First-principles data

Formula & Symmetry & System & experiment & Method & Average volume per atom [Å^3/atom] \\
\hline
Cs$_{12}$Pb$_{11}$CrBr$_{24}$Cl$_{12}$ & P$\bar{1}$ & - & - & r2SCAN & 37.1 \\
PtBe16Sn8Ge7As32 & P2 & - & - & r2SCAN & 20.9 \\
ordered Ge$_{0.5}$Si$_{0.5}$O$_2$ & I$\bar{4}$ & - & - & r2SCAN & 15.3 \\
BaSi$_6$N$_8$ & Imm2 & - & - & r2SCAN & 12.0 \\
BaMg2 & P63/mmc & - & volume 34.04 Å³/atom (293 K, diffraction) & r2SCANh & 34.0 \\
Mn$_2$CoB$_2$ & Cmmm & - & - & r2SCAN & 9.2 \\
HfZn2Al & P4/mmm & - & - & r2SCAN & 16.1 \\
Li23AgMn4Cl32 & C2/m & - & - & r2SCAN+U & 18.4 \\
Ruddlesden-Popper Ba2ZrO4 & I4/mmm & - & volume 17.16 Å³/atom (diffraction) & r2SCAN0 & 16.7 \\
Co$_8$RhGe$_8$Te$_7$ & P1 & - & - & r2SCAN & 17.5 \\
Zr3Ag4Zn2 & Cccm & - & - & r2SCAN & 17.9 \\
Li$_6$Nb$_2$O$_7$ & P$\bar{1}$ & - & - & HSE06 & 9.8 \\
Cu$_2$ZnSiTeSe$_3$ & Cm & - & - & HSE06 & 22.8 \\
SnGe$_4$O$_9$ & C2 & - & - & r2SCAN+rVV10 & 12.6 \\
Lu16Cu15CoO48 & P-1 & - & - & r2SCAN+U & 10.8 \\
Cu$_3$CdNi$_4$V$_{16}$O$_{48}$ & C2 & - & - & HSE06 & 13.4 \\
BeGeP$_2$ & I$\bar{4}$2d & no spin & - & r2SCAN & 17.5 \\
Be$_2$Ge$_2$AsP$_3$ & C2 & - & - & r2SCANh & 17.9 \\
Heusler ScNi$_2$In & - & - & - & r2SCAN & 15.1 \\
BaGaN & C2/m & - & - & r2SCAN+rVV10 & 23.1 \\
Ba$_2$P$_2$S$_6$ & P2$_1$/c & - & volume 25.44 Å³/atom (diffraction) & r2SCAN+rVV10 & 25.5 \\
La$_5$Pt$_2$O$_{12}$ & C2/m & - & - & r2SCAN & 15.5 \\
MgHf$_3$O & Cmcm & - & - & r2SCAN & 17.8 \\
Hf3TiO8 & I-42m & - & - & r2SCAN+rVV10 & 10.8 \\
ordered W$_{0.75}$Mo$_{0.25}$ & Fm$\bar{3}$m & - & - & r2SCAN & 15.8 \\
K$_2$SnS$_2$ & P2$_1$/c & - & - & r2SCAN+rVV10 & 30.6 \\
Pr$_3$BiO$_6$ & Ia$\bar{3}$ & - & - & HSE06 & 17.6 \\
Na$_3$SmBr$_6$ & R3 & - & - & r2SCAN+rVV10 & 30.5 \\
Ba$_4$HfO$_6$ & R$\bar{3}$c & - & - & r2SCAN+rVV10 & 18.0 \\
CaZn$_2$Al$_2$ & I4/mmm & - & - & r2SCAN & 19.0 \\
Hf$_3$Pd$_3$Al$_2$ & Cmcm & - & - & r2SCAN & 17.7 \\
Na2PtS2 & Cmc21 & - & - & HSE06+D3 & 18.6 \\